[PBEsol] ZrSe2 (Pca21): E_form = -1.2 eV/atom
[PBEsol] FeSi-type CoSi (0 0 1), 4.4 Å film: work function Φ = 4.7 eV; vs observed: CoSi (P213): work function = 4.87 eV (polycrystal)
[PBEsol] TaC (I4/mmm): electronic density of states near the Fermi level (within about 0.4 eV) = 0.311 states/eV per atom, orientationally averaged unscreened plasma frequency = 8.286 eV, Drude plasma frequency for light polarized in the basal plane = 8.298 eV, Drude plasma energy ħω_p along the c axis = 8.262 eV, direction-averaged ρλ = 6.963 10⁻¹⁶ Ω m², ab-plane ρ × λ = 6.939 10⁻¹⁶ Ω m²; vs observed: TaC (Fm-3m): plasma energy = 7.9 eV (fit to optical phase data)
[PBE] ThCr2Si2-type Co2ScSi2 (1 0 0), 3.7 Å film: electronic density of states near the Fermi level (within about 0.2 eV) = 0.922 states/eV per atom
[PBE] Pb2SrBaS4O16 (Pm): atomic volume = 14 Å^3/atom
[LDA] CrSBr (Pmmn), two-dimensional crystal, 1 layer: largest atomic spin magnetic moment = 2.711 Bohr magnetons
[PBEsol] TiZrBa2O6 (P4mm), point defect Ta_Ti, 1 in 4: calculated largest gap near E_F = 2.462 eV, calculated gap between the highest occupied and lowest unoccupied levels = 0.000 eV; vs observed: undoped TiZrBa2O6 (alloy, Pm-3m): band gap = 3.3 eV (diffuse reflectance)
[PBE] CuNiS2 (P3m1), Mn substituting for Ni (site 3 of 3), 1 in 9 (remark: doubtful: it includes the strain energy of another functional's geometry): energy of substitution = -0.6 eV
[GFN1-xTB (tight binding)] Al3Ga3As5P (Cm): bulk modulus B_0 = 63 GPa
[PBEsol] Ga3Lu (1 1 1) (Pm-3m), 12.2 Å film: electronic density of states near the Fermi level (within about 0.2 eV) = 0.405 states/eV per atom
[r2SCAN] D022 Al3Ta: E_form = -0.4 eV/atom; vs observed: formation enthalpy = -95.3 kJ/mol (298 K, Knudsen effusion mass spectrometry)
[PBEsol] RuCuAg (I4mm), neutral Cu-on-Ru antisite, 27-atom cell: average outward breathing displacement of the defect's nearest neighbours = -0.006 angstrom, max. displacement of host atoms = 0.136 angstrom
[PBEsol] MnFeCo3Ni3 (P-4m2): cell length a = 3.510 angstrom, lattice parameter c = 6.883 angstrom
[PBEsol] ZnSnMg2O4 (Cmmm): atomic volume = 11 Å^3/atom
[PBE] cohenite (Fe3C), (1 0 0) facet, 10.0 Å film: electronic density of states near the Fermi level (within about 0.2 eV) = 0.856 states/eV per atom, spin polarisation near the Fermi level = -33.53 %, largest atomic spin magnetic moment = 2.559 Bohr magnetons
[HSE03] BN (F-43m), (110) surface, 7.7 Å film: calculated band gap = 3.6 eV; vs observed: bulk BN (cubic, F-43m): band gap = 6.4 eV
[PBEsol] GaLiS2 (10-10) (P-3m1), 15.3 Å film: ⟨d_NN⟩ = 2.464 angstrom, slab thickness d between the centres of the outermost atoms = 14.41 angstrom, smallest interatomic separation = 2.348 angstrom
[r2SCAN] ZnSiO3 (C2/m): calculated band gap = 3.5 eV
[PBE] TaSi2 (P3212): electronic density of states near the Fermi level (within about 0.4 eV) = 0.306 states/eV per atom
[r2SCAN] Hg3S2Te (P3m1), Mn substituting for Hg (next to 3 S and 1 Te), 1 in 12: energy of substitution = -1.4 eV
[WC] CrB (Cmcm), (001) surface, 4.4 Å film (remark: doubtful): electronic density of states near the Fermi level (within about 0.2 eV) = 1.229 states/eV per atom
[TASK] Sr2H2ClBr (P4mm), neutral point defect Br_i, 24-atom cell: calculated largest gap near E_F = 3.200 eV, calculated gap between the highest occupied and lowest unoccupied levels = 1.104 eV
[PBEsol] γ-CuI (F-43m): E_form = -0.3 eV/atom; vs observed: formation enthalpy = -67.8 kJ/mol (298.15 K)
[LDA] TiSiGe (Fdd2): atomic volume = 14 Å^3/atom